Ca2AlSb [Amm2, #38] by LDA → V/N 26.8 Å^3/atom
TiPtSe2Te2 [P-3m1, #164], under an applied pressure of 4 GPa by r²SCAN+rVV10 → theoretical bandgap 0.00 eV
MnFeCo2 [I-4m2] by MEAM (force field) (remark: not the ground state; without LO-TO splitting) → top zone-centre optical mode 261 cm^-1
ordered CdS0.6Se0.4 [R3m, #160], -1.5% (11-20) biaxial strain by PBEsol → V/N 25.7 Å^3/atom
MoReS4 [P-6m2, #187] by rev-vdW-DF2 → DOS within ~0.2 eV of EF 0.608 states/eV per atom
Co3GaN [Pm-3m, #221] by PBEsol → V/N 10.1 Å^3/atom
CuBiF4 [R-3m] by PBE (remark: doubtful) → direction-averaged hole mass mh (harmonic mean) 7.129 mₑ
Ni2Ga3 [P-3m1, #164] by PBE → V/N 14.2 Å^3/atom [experiment: volume = 13.89 Å³/atom (diffraction)]
Sn2PtS3Se3, sheet by r2SCAN (remark: doubtful) → conduction band minimum below the vacuum level 4.68 eV
PbMgO2 [P4/nmm] by LDA (remark: doubtful: it includes the strain energy of another functional's geometry) → E_form -1.85 eV atom⁻¹
ordered In0.5Ga0.5As0.75Sb0.25 [Cm, #8], ε_biax = -4.5% in the (001) plane, all other strains zero by PBEsol → strain energy per atom 49.93 meV/atom, mean in-plane stress σ∥ (positive = tensile) -7.222 GPa
Pd3Nb2Se8 [Pbam], -2% biaxial strain in the (001) plane by PET-MAD-S 1.6 (machine-learned potential) → V/N 23.0 Å^3/atom
PdPtSi [P-62m] by LDA → theoretical bandgap 0.00 eV
ordered ZrGe0.5Si0.5O4 [Cmm2, #35] by PBE → direction-averaged hole mass mh (harmonic mean) 2.172 mₑ
CoCu [Fd-3m, #227] by PET-OMat-S (machine-learned potential) → B0 169 GPa
Mg2SnBr6, sheet, biaxial in-plane strain ε = -1.5% by HSE06@PBE → theoretical lowest direct bandgap 4.052 eV
ordered SnSSe0.5Te0.5 [P3m1, #156], +0.75% (0001) biaxial strain by PBE+D3(BJ) → V/N 25.5 Å^3/atom
Ni3Zn3Ge2 [Pm], +1.5% biaxial strain in the (001) plane, other dimensions held by PBEsol → average nearest-neighbor distance ⟨dNN⟩ 2.522 Å, shortest bond length from Ni to its first coordination sphere 2.516 Å, maximum first-shell bond length around nickel 2.793 Å
YScO3 [R32, #155] by HSE06 → theoretical lowest direct bandgap 6.298 eV
C15 SrAl2 by r2SCAN → B0 52 GPa
AuAg3In [R3m, #160], -1.5% (0001) biaxial strain by LDA → DOS within ~0.2 eV of EF 0.266 states/eV per atom
WC-type MoN [P-6m2], +2% uniaxial strain along [1-100] by AM05 → theoretical bandgap 0.00 eV [experiment: unstrained MoN (P63mc): band gap = 0 eV (a metal, no gap)]
BiSbTe3 [P2/m, #10], +3% uniaxial deformation along [010] by PBE+D3(BJ) → unit-cell edge length a 7.432 Å, unit-cell edge length b 4.438 Å, c 10.30 Å, calculated density 7.141 g/cm3, average nearest-neighbor distance ⟨dNN⟩ 3.046 Å, shortest bond length from Te to its first coordination sphere 2.989 Å
In4Ga2AsSb5 [P3m1] by PBEsol → E_form -0.08 eV atom⁻¹